PBEsol gives cubic CsBi₂ (No. 227) a volume of 37.3 Å³/atom.
LAK gives orthorhombic Cs₂Te₃ (No. 36) a computed smallest direct gap of 1.009 eV.
PBE predicts that orthorhombic FeCoNi (No. 44) has a density of states within about 0.2 eV of the Fermi level of 1.133 states/eV per atom, a mean Fermi velocity of 2.449 10⁵ m/s, a spin polarisation near the Fermi level of -72.42 % and a largest spin moment on one atom of 2.582 μB.
PBEsol gives Hf3Mo2CrN6 (P3m1) (+2% uniaxial strain along [11-20]) (remark: not the ground state) a mean transverse strain of -0.412 %.
PBEsol gives tetragonal LaMnAg₂ (No. 123) a net magnetic moment of 1.05 μB/atom.
PBEsol gives a nanosheet of BiSbS₃ (+1.5% uniaxial strain in its plane, at right angles to a shortest lattice vector) (remark: doubtful) an ionization energy of 6.04 eV.
SevenNet-0 (machine-learned potential) predicts that CdZnSeTe (P3m1) (-0.8% uniaxial strain along [11-20]) (remark: without LO-TO splitting) has a highest zone-center phonon frequency of 179 cm-1.
rev-vdW-DF2 gives hexagonal MoReTe₄ (No. 187) (at 1 GPa) a change in volume of -2.634 %.
SevenNet-l3i5 (machine-learned potential) gives trigonal Al₃PAs₂ (No. 156) (+0.5% biaxial strain in the (0001) plane) a volume of 22.6 Å³/atom.
PET-OMat-S (machine-learned potential) gives trigonal lanthanum silver oxysulfide (LaAgOS) (No. 156) (-0.8% biaxial strain in the (0001) plane) an energy relative to the unstrained cell of 1.661 meV/atom and a mean in-plane stress, positive in tension of -1.548 GPa.
optB88-vdW gives wurtzite mercuric telluride (No. 186) (started as Cmc21) a shear modulus (Hill average) of 9.73 GPa, a Young's modulus (Hill average) of 27.19 GPa, an elastic constant C33 of 72.44 GPa, an elastic constant C44 of 8.35 GPa, an energy relative to the wurtzite structure of 0.00 meV/atom and a transverse speed of sound in a polycrystal of 1.143 km/s. Measurements on HgTe (F-43m) find a shear modulus of 14.6 GPa (290 K, Hill average from single-crystal stiffnesses) and a Young's modulus of 39.4 GPa (290 K, Hill average from single-crystal stiffnesses).
vdW-DF-cx predicts that CdCl2-type cobalt dichloride (No. 166) (+1.6% uniaxial strain along [11-20]) has a lowest optical phonon at the zone centre (negative if imaginary) of 160.6 cm⁻¹.
r²SCAN+D3(BJ)-ATM gives cubic Sr₂HfSiO₆ (No. 225) a static dielectric constant of 20.6.
AM05 predicts that orthorhombic RuCoCuAl₃ (No. 38) has a density of states within about 0.2 eV of the Fermi level of 0.476 states/eV per atom, a spin polarisation near the Fermi level of -8.15 % and a largest spin moment on one atom of 0.303 μB.
PBEsol gives TiWO5 (I4mm) a density of 4.255 g/cm³, a mean distance to the nearest neighbour of 1.849 Å, a lattice constant a of 5.132 Å, a lattice constant c of 9.239 Å and a mean distance from the Ti site to its 5 nearest neighbours of 1.882 Å.
PBEsol gives Sc3Al2N5 (R-3m) (-4.5% biaxial strain in the (0001) plane) a lattice constant a of 2.921 Å, a lattice constant c of 37.77 Å, a density of 4.621 g/cm³, a mean distance to the nearest neighbour of 2.082 Å, a shortest distance from Sc to its first shell of neighbours of 2.153 Å and a longest distance from Sc to its first shell of neighbours of 2.155 Å.
PBE predicts that orthorhombic Pr₃Fe₃Ga₄Al₄ (No. 71) has a formation energy of -0.40 eV/atom.
LDA predicts that a nanosheet of gallium monosulfide (GaS) (+4.5% biaxial strain in its plane) (remark: doubtful) has a hole mass (harmonic mean over directions) of 1.718 m_e.
PET-OMat-S (machine-learned potential) gives NiAs-type PtSn (P63/mmc) (+1% uniaxial strain along [11-20]) an energy relative to the unstrained cell of 0.524 meV/atom and a uniaxial stress, positive in tension of 0.798 GPa.
PET-OMAD-S+D3(BJ) (machine-learned potential) predicts that rhombohedral NaLiNb₂O₆ (No. 146) (at 3 GPa) has a volume of 10.8 Å³/atom.
HSE06@PBE gives monoclinic In₄Ga₄SSe₇ (No. 6) (+2.4% uniaxial strain along [010]) a computed smallest direct gap of 1.013 eV.
SevenNet-l3i5 (machine-learned potential) predicts that orthorhombic Ti₃SiO₄ (No. 44) has a lowest optical phonon at the zone centre (negative if imaginary) of -258.3 cm⁻¹.
SevenNet-0 (machine-learned potential) gives trigonal ordered Sn₀.₂₅Si₀.₂₅Ge₀.₅ (No. 156) (P3m1 order with 17% unlike pairs) a volume of 25.6 Å³/atom.
PBE+U gives tetragonal AgCoNiF₆ (No. 102) a largest spin moment on one atom of 2.920 μB.
optB88-vdW predicts that tetragonal K₂NiCl₄ (No. 123) has a computed smallest direct gap of 0.416 eV.
PBEsol predicts that tetragonal HfTiZr₂O₈ (No. 121) (+2.25% biaxial strain in the (001) plane, other dimensions held) (remark: without LO-TO splitting) has a highest zone-center phonon frequency of 702 cm-1.
PET-OMAD-S+D3(BJ) (machine-learned potential) predicts that geikielite (MgTiO3) (R-3) (at 6 GPa) has a volume of 9.7 Å³/atom. In experiments on MgTiO3 (R-3) at ambient pressure, the volume is 10.25 Å³/atom (diffraction).
HSE06 predicts that orthorhombic Al₃B₅P₈ (No. 25) has a computed band gap of 1.24 eV.
PET-OMat-S (machine-learned potential) gives IrPt5GeSi5 (Pm) a formation energy of -0.56 eV/atom.
PBE gives SnSeN2S (I-4m2) a formation energy of 0.82 eV/atom.
LAK predicts that monoclinic Mn₄Ir₃RhSi₄ (No. 6) has a density of states within about 0.4 eV of the Fermi level of 0.276 states/eV per atom, a spin polarisation near the Fermi level of -3.19 % and a largest spin moment on one atom of 3.841 μB.
PBE predicts that Al2O3 (Pnnm) (at 8 GPa) has a volume of 11.4 Å³/atom. Measurements on Al2O3 (R-3c) at ambient pressure find a volume of 8.47 Å³/atom (diffraction).